DFT results

At the r²SCAN level, cubic Li2PdGa [No. 216] shows a magnetic moment of 0.00 μB/atom.
According to r²SCAN+rVV10, orthorhombic rubidium hexafluoroplumbate (Rb2PbF6) [No. 63] has an E_f of -2.66 eV per atom.
According to r²SCAN+rVV10, orthorhombic KCrOsO6 [No. 74] has an average volume per atom of 13.4 Å^3/atom.
At the r²SCAN level, cubic MnPdHg8 [No. 221] shows a magnetic moment of 0.00 μB/atom.
According to r²SCAN+rVV10, anti-La2O3-type Mg3Sb2 has an average volume per atom of 25.9 Å^3/atom. When it is measured, the volume is 26.18 Å³/atom (diffraction).
At the r²SCAN+U level, tetragonal FeBrF2 [No. 136] shows a site magnetic moment (max.) of 3.94 μB, a net magnetization of 0.00 T and a ferromagnetic stabilization energy relative to the lowest competing magnetic order of -79 meV per magnetic atom.
At the r²SCAN+rVV10 level, Sillén-type BaBiO2Br [No. 63] shows an average volume per atom of 22.7 Å^3/atom.
According to G₀W₀@HSE06, cubic Ni6SiO8 [No. 225] (start: HSE06) has a G0W0 quasiparticle band gap with an HSE06 starting point of 5.62 eV, a G0W0/HSE06 lowest spin-allowed direct bandgap of 5.78 eV, a CBM exchange splitting (G0W0, HSE06 starting point) of 0.00 eV and an exchange splitting of the valence band maximum from G0W0 on top of HSE06 of 0.00 eV.
According to r²SCAN+rVV10, GdMgAg2 [Fm-3m] has an average volume per atom of 21.2 Å^3/atom.
At the r²SCAN level, Mn2TlPb2As2 [I4mm] shows an E_f of -0.20 eV per atom.
At the GGA-PBE level, tetragonal LiCdMn2Se4 [No. 82] shows a site magnetic moment (max.) of 3.79 μB, a net magnetization of 0.00 T, an abs((N_↑ − N_↓)/(N_↑ + N_↓)) at EF of 0.0 % and a ferromagnetic stabilization energy relative to the lowest competing magnetic order of -7 meV per magnetic atom.
At the r²SCAN level, Cs2SnO2F2 [I4/mmm] shows an average volume per atom of 18.8 Å^3/atom.
At the r²SCAN+U level, rhombohedral Mn2RhGeO6 [No. 146] shows an average volume per atom of 10.6 Å^3/atom.
According to a fit to the RPA's screening (on r²SCAN's bands), trigonal cesium tellurite (Cs2TeO3) [No. 157] has a screening wavenumber of 1.28 Å⁻¹.
According to r²SCAN, orthorhombic ZnInON [No. 31] has an average volume per atom of 13.8 Å^3/atom.
At the HSE level, rhombohedral BiSbTeSe2 [No. 160] shows a theoretical minimum direct energy gap of 0.77 eV. Experimentally, BiSbTeSe2 (tetradymite solid solution, R-3m) has a band gap of 0.3 eV (77 K, scanning tunneling spectroscopy).
At the r²SCAN+U level, monoclinic Sr2CoTeO6 [No. 14] shows a crystal density of 6.02 g/cc and a decomposition energy (negative if stable) of -42 meV atom⁻¹.
At the r²SCAN+rVV10 level, orthorhombic cesium strontium bromide (CsSrBr3) [No. 62] shows a theoretical band gap Eg of 5.27 eV.
At the GGA-PBEsol level, cubic Sc4Pt7Ga6 [No. 229] shows an E_f of -1.04 eV per atom.
At the r²SCAN level, rhombohedral Sr2Au3Cd14 [No. 166] shows an average volume per atom of 22.5 Å^3/atom.
At the PBE against the same mixture level, rhombohedral Mg3TeSe2 [No. 160] (compare: mixture) shows a PBE decomposition energy Ed (compound minus competing-phase mixture) of 9 meV atom⁻¹.
At the RPBE level, scheelite-type sodium periodate (compare: mixture) shows a RPBE equilibrium volume of 16.91 Å^3/atom and a formation energy computed using the RPBE functional of -0.482 eV per atom. Experimentally, NaIO4 (I41/a) has a volume of 14.18 Å³/atom (diffraction) and a formation enthalpy of -429.3 kJ/mol (298.15 K).
According to r²SCAN, tetragonal RbKMn2As2 [No. 99] has a magnetic moment of 0.00 μB/atom.
At the r²SCAN level, hexagonal K2UTcO6 [No. 187] shows an E_f of -2.42 eV per atom.
At the r²SCAN level, rhombohedral MgV3O6 [No. 146] shows an average volume per atom of 9.9 Å^3/atom.
At the r²SCAN level, hexagonal WReB8 [No. 187] shows a crystal density of 9.33 g/cc, a decomposition energy (negative if stable) of 43 meV atom⁻¹, a cohesive energy of 6.72 eV per atom and a total density of states (TDOS) at EF of 0.15 per eV per atom.
According to r²SCAN+rVV10, trigonal Ba3As4O12Br2 [No. 147] has a crystal density of 4.86 g/cc, a decomposition energy (negative if stable) of 24 meV atom⁻¹ and a cohesive energy of 4.71 eV per atom.
At the r²SCAN level, monoclinic Th(AsO4)Cl [No. 15] shows an average volume per atom of 21.6 Å^3/atom.
According to a test of r²SCAN+U's magnetic order (no splitting calculated), monoclinic CsMnHP3O10 [No. 5] has an average altermagnetic spin splitting (HSE06) of 0.000 eV.
At the r²SCAN level, rhombohedral indium(I) chloride (InCl) [No. 146] shows an optical dielectric constant calculated with r2SCAN of 6.43.
At the GGA-PBE level, hexagonal copper manganese arsenide (MnCuAs) [No. 189] shows a crystal density of 7.18 g/cc, a decomposition energy (negative if stable) of 154 meV atom⁻¹, a cohesive energy of 3.48 eV per atom and a total density of states (TDOS) at EF of 0.36 per eV per atom.
According to r²SCAN, orthorhombic Li5SiN3 [No. 20] has an E_f of -0.86 eV per atom.